CdSiP₂ chalcopyrite was studied in PBE+D3, where its sound velocity, longitudinal equals 5.79 km s⁻¹, its shear wave velocity equals 3.13 km s⁻¹ and its Debye temperature TD equals 374 K. In the lab, CdSiP2 (I-42d) shows a Debye temperature of 282 K (chalcopyrite).
Within revTPSS, AlI₃ (space group P2₁/c, monoclinic) (remark: it relaxed far from the starting structure) is found to have a V/N of 67 Å³/atom. In the lab, it shows a volume of 41.17 Å³/atom (diffraction).